Sr-Ag-Al compound SrAg$_3$Al$_2$ (P6/mmm, #191), ε_[0001] = +3%, uniaxial
functional: DFT-HSE06
average DOS within approximately ±0.2 eV of the Fermi level: 0.355 states/eV per atom
stress along the uniaxial loading direction (positive for tension): 3.541 GPa

Ca2Co2SiN (Immm), -1.5% biaxial strain in the (010) plane
functional: DFT-PBEsol
average DOS within approximately ±0.2 eV of the Fermi level: 0.505 states/eV per atom
strain energy: 4.318 meV per atom
average in-plane stress (tensile positive): -2.879 GPa

CoCu4Ag4 (I4/mmm)
functional: DFT-r2SCAN
remark: not the ground state
average DOS within approximately ±0.2 eV of the Fermi level: 0.297 states/eV per atom
spin polarization near the Fermi level: -14.39 %
largest on-site spin moment: 1.988 μB

Sc-Ag-Hg compound Sc$_3$Ag$_2$Hg (P4/mmm, #123)
functional: DFT-PBEsol
average DOS within approximately ±0.2 eV of the Fermi level: 0.863 states/eV per atom

AsGa$_3$Sb$_2$ (Cm, #8)
functional: DFT-r2SCAN
average DOS within approximately ±0.2 eV of the Fermi level: 0.364 states/eV per atom

ScPdAs$_2$ (scandium palladium arsenide) (P4/nmm, #129)
functional: PBEsol+U+SOC
average DOS within approximately ±0.2 eV of the Fermi level: 0.678 states/eV per atom

TiTa5Ge3 (R3)
functional: DFT-PBEsol
average DOS within approximately ±0.2 eV of the Fermi level: 0.478 states/eV per atom

NpN$_2$ (neptunium nitride) (Fm-3m, #225)
functional: DFT (LDA)
average DOS within approximately ±0.2 eV of the Fermi level: 1.203 states/eV per atom
average electron speed at the Fermi level: 1.220 10⁵ m/s
spin polarization near the Fermi level: 87.27 %
VRH shear modulus G: 115.4 GPa
Young's modulus (Voigt–Reuss–Hill average): 304.5 GPa
elastic tensor component C$_{11}$: 527.9 GPa

UCu$_2$Si$_2$ (uranium copper silicide) (P4/nmm, #129)
functional: DFT-HSE06
average DOS within approximately ±0.2 eV of the Fermi level: 0.235 states/eV per atom
spin polarization near the Fermi level: 24.48 %
largest on-site spin moment: 2.012 μB
experiment: UCu2Si2 (I4/mmm): ordered moment = 2 μB (for U, neutron powder diffraction)

Ir-Sn compound IrSn$_2$ (Fm-3m, #225)
functional: PBEsol+SOC
average DOS within approximately ±0.2 eV of the Fermi level: 0.450 states/eV per atom
average electron speed at the Fermi level: 6.477 10⁵ m/s

Ni5Co2Sn (I4/mmm), at 5 GPa
functional: HSE03
average DOS within approximately ±0.2 eV of the Fermi level: 0.397 states/eV per atom
spin polarization near the Fermi level: -38.12 %
largest on-site spin moment: 2.237 μB

ordered MnAl$_{1.5}$Ga$_{1.5}$ (C222, #21)
functional: DFT-r2SCAN
average DOS within approximately ±0.2 eV of the Fermi level: 0.315 states/eV per atom
spin polarization near the Fermi level: 48.98 %
largest on-site spin moment: 2.320 μB

Ag-Al compound Ag$_8$Al (I4/mmm, #139)
functional: DFT-r2SCAN
remark: doubtful
average DOS within approximately ±0.2 eV of the Fermi level: 0.294 states/eV per atom

BiTe (P63/mmc)
functional: DFT-r2SCAN
remark: doubtful
average DOS within approximately ±0.2 eV of the Fermi level: 0.820 states/eV per atom
ΔE relative to the B1 phase: 188.3 meV per atom

V3B4 (Immm)
functional: DFT-PBEsol
average DOS within approximately ±0.2 eV of the Fermi level: 0.405 states/eV per atom

YC (yttrium carbide) (F-43m, #216)
functional: HISS+SOC
average DOS within approximately ±0.2 eV of the Fermi level: 0.918 states/eV per atom
average electron speed at the Fermi level: 3.861 10⁵ m/s
total-energy difference E − E_Cmcm: 709.4 meV per atom

Nd-Mg-La compound NdMg$_2$La (Fm-3m, #225)
functional: DFT-PBEsol
remark: not the ground state
average DOS within approximately ±0.2 eV of the Fermi level: 4.979 states/eV per atom
average electron speed at the Fermi level: 0.652 10⁵ m/s
spin polarization near the Fermi level: 78.74 %
largest on-site spin moment: 3.224 μB

C$_3$Ge$_3$Si$_4$ (R3m, #160)
functional: rMS-RPBEl
average DOS within approximately ±0.2 eV of the Fermi level: 0.131 states/eV per atom

Zr-V-Cu-Ga compound ZrVCu$_2$Ga$_4$ (P4mm, #99)
functional: SOGGA
average DOS within approximately ±0.2 eV of the Fermi level: 0.553 states/eV per atom

Mn-Fe-Pd compound MnFe$_6$Pd (Pmm2, #25)
functional: DFT-r2SCAN
average DOS within approximately ±0.2 eV of the Fermi level: 0.676 states/eV per atom
spin polarization near the Fermi level: -60.35 %
largest on-site spin moment: 3.548 μB

Y$_2$Sc$_2$BiS$_3$ (yttrium scandium bismuth sulfide) (Cmmm, #65)
functional: DFT-HSE06
average DOS within approximately ±0.2 eV of the Fermi level: 0.364 states/eV per atom

Nb-Mo compound Nb$_7$Mo (P4/mmm, #123), biaxially strained by +1.5% in the (110) plane, cell otherwise fixed
functional: vdW-DF-C09
average DOS within approximately ±0.2 eV of the Fermi level: 1.356 states/eV per atom

TaTiSi$_2$ (tantalum titanium silicide) (R-3m, #166)
functional: DFT-PBEsol
average DOS within approximately ±0.2 eV of the Fermi level: 0.603 states/eV per atom
average electron speed at the Fermi level: 4.052 10⁵ m/s

Mg-Sc-Al compound MgScAl$_6$ (P4/mmm, #123)
functional: DFT-HSE06
average DOS within approximately ±0.2 eV of the Fermi level: 0.291 states/eV per atom